{"formula": "rhombohedral La4Ba2SO7", "sg": "R3m", "case": "(0001) biaxial strain, ε = +1.5%", "xc": "PBEsol", "calculated min. direct gap [eV]": 3.464}
{"formula": "rhombohedral NiCo3Ta2", "sg": "R-3m", "xc": "r2SCAN", "density of states within about 0.4 eV of the Fermi energy [states/eV per atom]": 1.242, "largest normal-mode wavenumber at the simulation cell's Brillouin-zone center [cm^-1]": 388.0}
{"formula": "cubic CdPd7", "sg": "Fm-3m", "case": "-2.4% uniaxial deformation along [110]", "xc": "r²SCAN+D3(BJ)", "cell volume per atom [Å3/atom]": 15.0}
{"formula": "monoclinic TaSn2Se4Te2", "sg": "C2/m", "xc": "rVV10", "lowest q = 0 optical phonon frequency ν_opt (minus sign if imaginary) [cm^-1]": -76.69}
{"formula": "hexagonal BaKAs", "sg": "P6_3/mmc", "xc": "PBEsol", "formation energy [eV per atom]": -0.80}
{"formula": "orthorhombic PNO", "sg": "I2_12_12_1", "case": "+0.8% uniaxial deformation along [100]", "xc": "r²SCAN+D4", "low-frequency dielectric constant": 6.0}
{"formula": "rhombohedral CdO", "sg": "R3m", "xc": "revTPSS", "cell volume per atom [Å3/atom]": 16.7, "measured": "CdO (Fm-3m): volume 12.94 Å³/atom (diffraction)"}
{"formula": "monoclinic CdCsClBr2", "sg": "P2_1/m", "xc": "r2SCAN", "remark": "without LO-TO splitting", "top zone-centre optical mode [cm^-1]": 253}
{"formula": "Mg2ZrO4", "sg": "C2/m", "xc": "PBEsol", "low-frequency dielectric constant": 14.7}
{"formula": "rhombohedral SiSTe", "sg": "R-3m", "case": "(0001) biaxial strain, ε = -0.75%", "xc": "HSE06+D3(BJ)", "remark": "without LO-TO splitting", "top zone-centre optical mode [cm^-1]": 456}
{"formula": "monoclinic ordered TaAs0.5P0.5", "sg": "Cm", "xc": "r2SCAN", "mean Ta–neighbor distance (6 nearest neighbors) [Å]": 2.574}
{"formula": "hexagonal Ni2In2Te", "sg": "P-6m2", "xc": "r2SCAN", "v_t (polycrystal) [km/s]": 1.725, "Debye temperature derived from elastic moduli [K]": 212.8}
{"formula": "LaInSe2", "sg": "Pmn21", "xc": "HSE06", "cell volume per atom [Å3/atom]": 26.9}
{"formula": "monoclinic ordered YScSe1.5S0.5", "sg": "Pm", "xc": "r2SCAN", "lattice constant a [Å]": 6.675, "unit-cell parameter b [Å]": 3.839, "lattice parameter c [Å]": 7.094, "crystal density [g/cm^3]": 5.165, "mean nearest-neighbor separation [Å]": 2.680, "angle between the a and c axes of the conventional cell [°]": 108.4}
{"formula": "trigonal MgCa2Te3", "sg": "P-3m1", "xc": "PBEsol", "orientationally averaged effective hole mass (harmonic average) [m_e]": 0.325, "polycrystalline shear modulus in the Voigt-Reuss-Hill approximation [GPa]": 25.78, "VRH-averaged elastic modulus E [GPa]": 64.57, "second-order elastic constant C11 [GPa]": 75.13, "second-order elastic constant C12 [GPa]": 25.50}
{"formula": "orthorhombic Mg4N2Se", "sg": "Cmcm", "xc": "r2SCAN", "lowest q = 0 optical phonon frequency ν_opt (minus sign if imaginary) [cm^-1]": 98.09, "mean κ_lat (T = 300 K) [W m-1 K-1]": 3.959, "average κ_L at 300 K (isotopically pure) [W m-1 K-1]": 4.020}
{"formula": "diamond (C)", "case": "(110) biaxial strain, ε = -2.4%", "xc": "PBEsol", "cell volume per atom [Å3/atom]": 5.4, "measured": "unstrained C (Fd-3m): volume 5.67 Å³/atom (323 K, diffraction)"}
{"formula": "monoclinic AuKRbSb", "sg": "P2_1/m", "xc": "rev-vdW-DF2", "cell volume per atom [Å3/atom]": 35.1}
{"formula": "tetragonal Sn2Ru2LaCa", "sg": "P4mm", "xc": "r²SCAN+SOC", "cell volume per atom [Å3/atom]": 24.5}
{"formula": "trigonal In2AgNiPd", "sg": "P3m1", "xc": "vdW-DF3-opt1", "density of states within about 0.2 eV of the Fermi energy [states/eV per atom]": 0.525}
{"formula": "monoclinic Sr4P3N", "sg": "Cm", "xc": "PBEsol", "calculated E_g [eV]": 0.00}
{"formula": "SrSnS2", "sg": "P4/mmm", "xc": "r2SCAN", "lowest q = 0 optical phonon frequency ν_opt (minus sign if imaginary) [cm^-1]": -137.5}
{"formula": "monoclinic Ge3STe2", "sg": "Cm", "xc": "PET-OMat-S (machine-learned potential)", "bulk modulus K [GPa]": 29}
{"formula": "tetragonal Al2CuCo3", "sg": "P4mm", "case": "(001) biaxial strain, ε = -3%", "xc": "PBEsol", "lowest q = 0 optical phonon frequency ν_opt (minus sign if imaginary) [cm^-1]": 135.4}